First-principles data

Calculations on rubidium fluoroborate (RbBF$_4$) (Imm2) with r2SCAN meta-GGA yield a magnetic moment per atom of 0.0 Bohr magnetons per atom.
Calculations on Ti2CN (P63/mmc) with r2SCAN meta-GGA yield a magnetic moment per atom of 0.0 Bohr magnetons per atom.
With r2SCAN meta-GGA, we obtain for Sc$_2$TiN$_3$ (I4/mmm) a lowest plasma energy E$_p$ over electric-field directions of 4.96 eV, a solar absorptance α$_s$ (flat surface) of 55 %, a −ε′/ε″ (633 nm) of 0.00, a 633 nm reflectivity of 12 %, a light transmittance τ$_v$ of a layer of thickness 10 nm under daylight illumination of 70 % and a variation of reflectance R with polarisation at 633 nm of 1 points.
Calculations on Sr$_3$BeO$_4$ (R$\bar{3}$c) with r2SCAN meta-GGA yield a r2SCAN electronic dielectric constant of 3.38.
With rev-vdW-DF2, we obtain for SrNF (C2/m) a V/N of 16 Å³ per atom.
With r2SCAN meta-GGA, we obtain for Pt$_2$O$_3$F$_2$ (C2/m) a formation energy per atom of -0.9 eV/atom.
With r2SCAN meta-GGA, we obtain for Tl3ReO5 (I4mm) a magnetic moment per atom of 0.0 Bohr magnetons per atom.
With DD-RSH-CAM with spin-orbit coupling, we obtain for GaSe (C2/m) a calculated electronic band gap of 1.8 eV. In the lab, GaSe (layered) shows a band gap of 2.05 eV.
With r2SCAN meta-GGA, we obtain for V3Fe3C (Fd-3m) a current spin polarization of 3 %, a minimum plasma frequency over all directions of 2.19 eV, a largest principal plasma frequency of 2.19 eV, a ρ × λ of 18.9 10⁻¹⁶ Ω m², a best-axis ρλ product of 18.9 10⁻¹⁶ Ω m² and a product of bulk resistivity and mean free path along the least favourable axis of 18.9 10⁻¹⁶ Ω m².
With r2SCAN meta-GGA, we obtain for Rb$_2$TlCl$_3$ (P$\bar{3}$m1) an optical dielectric constant of 3.29.
Calculations on CuSeCN (P63mc) with r²SCAN+D4 yield a formation energy per atom of 0.3 eV/atom.
With DFT (PBEsol), we obtain for BaIn2Ga2 (I4/mmm) a magnetic moment per atom of 0.0 Bohr magnetons per atom.
Calculations on InGa$_5$ (I$\bar{4}$m2) with r2SCAN meta-GGA yield a formation energy per atom of 0.1 eV/atom.
With HSE06 hybrid DFT, we obtain for Ca$_2$MnCdSb$_2$F$_2$ (P$\bar{4}$m2) a calculated smallest direct band-gap energy E$_g$,dir of 1.76 eV.
Calculations on Na5Co2Al3O10 (C2/m) with r²SCAN+rVV10 yield an energy relative to the most stable decomposition products of 4 meV/atom.
Calculations on Be2Os(CN)6 (P-3m1) with r²SCAN, of the electrons alone, at long wavelengths yield a n$_{max}$ − n$_{min}$ of 0.233 and a refractive index n of 1.697.
With DFT (PBEsol), we obtain for Zr$_2$SiSb$_3$ (P$\bar{4}$m2) a phonon-limited resistivity along the most conductive direction at room temperature of 19.58 μΩ-cm, a maximum-to-minimum directional resistivity ratio of 4.99, an electron-phonon resistivity at 77 K in the Ziman approximation of 4.05 μΩ-cm, a phonon-limited temperature coefficient of resistivity α (300 K) of 0.37 % per K, a Drude transport lifetime τ$_{tr}$ at room temperature of 16.3 fs and a DFT-PBEsol intraband plasma frequency of 3.35 eV.
With a fit to the RPA's screening (on r²SCAN's bands), we obtain for RbGeBr3 (R3m) a range-separation parameter of the model dielectric function of 1.08 Å⁻¹.
With r²SCAN+rVV10 with independent particles and HSE06's gap, at 589 nm, we obtain for tetraphosphorus trisulfide (P$_4$S$_3$) (R3m) a double refraction at 589 nm (if that is longer than the direct-gap wavelength) of 0.282 and a sub-direct-gap refractive index n(589 nm) of 2.55.
Calculations on Zr$_2$Pd$_2$InSb (I$\bar{4}$2d) with r2SCAN meta-GGA yield an electron DOS mass of 1.43 m_0, a m*$_e$ along the lightest axis of 0.59 m_0, a maximum directional electron effective mass of 0.64 m_0, a splitting between the lowest and next conduction bands at the conduction band minimum of 0.80 eV, a m*$_{DOS}$,h of 3.13 m_0 and a hole effective mass in the lightest direction of 0.96 m_0.
Calculations on SrTa$_2$V$_2$O$_{11}$ (Cm) with r2SCAN meta-GGA yield a calculated density of 5.09 g/cm^3, an energy relative to the most stable decomposition products of -4 meV/atom and a cohesive energy of 6.61 eV/atom.
With r2SCAN meta-GGA, we obtain for K$_2$AgSbS$_3$ (P2$_1$3) a calculated density of 3.38 g/cm^3, an energy relative to the most stable decomposition products of 25 meV/atom and a cohesive energy of 3.13 eV/atom.
Calculations on indium(II) telluride (InTe) (R3m) with r2SCAN meta-GGA yield a calculated density of 5.36 g/cm^3, an energy relative to the most stable decomposition products of -53 meV/atom and a cohesive energy of 2.81 eV/atom. In experiments on InTe (tetragonal, I4/mcm), the density is 6.29 g/cm³.
With HSE06 hybrid DFT, we obtain for rubidium germanium trichloride (RbGeCl$_3$) (R3m) a calculated smallest direct band-gap energy E$_g$,dir of 2.04 eV. In the lab, RbGeCl3 (P21/m) shows an optical gap of 3.9 eV (powder, UV-visible absorption edge).